Simulation summary

formula & symmetry & case & functional & result & experiment \\
\hline
TaLiSiO$_5$ & P2$_1$/c, no. 14 & - & DFT-r2SCAN & volume 11.9 Å³/atom & volume = 11.91 Å³/atom (diffraction) \\
MgLi$_2$GeTe$_4$ & I$\bar{4}$2m, no. 121 & - & DFT-r2SCAN & shear modulus 12 GPa; Young's modulus 31 GPa & - \\
Ga$_2$BaAs$_2$ & P2/m, no. 10 & - & r2SCAN+rVV10 & shear modulus 37 GPa; Young's modulus 92 GPa & - \\
1T-PtS2 & P-3m1 & scheme: MBD-FI, parts: layers & HSE06+TS (on r2SCAN+rVV10's structures) & exfoliation energy in HSE06+TS 22.2 meV/Å² & - \\
Ni$_8$Gd$_7$SbO$_{16}$ & C2/m, no. 12 & - & DFT-HSE06 & computed band gap 2.42 eV & - \\
InSc$_7$Y$_8$O$_{24}$ & P$\bar{1}$, no. 2 & - & r2SCAN0 & formation energy -3.79 eV/atom & - \\
ordered BiTe$_{0.5}$S$_{2.5}$ & Cmcm, no. 63 & scheme: MBD-FI, parts: layers & HSE06 without dispersion (on r2SCAN+rVV10's structures) & exfoliation energy in HSE06 without a dispersion term 9.5 meV/Å² & - \\
CdCa$_2$As$_2$ & Cm, no. 8 & - & r2SCAN+rVV10 & volume 24.7 Å³/atom & volume = 25.00 Å³/atom (296 K, diffraction) \\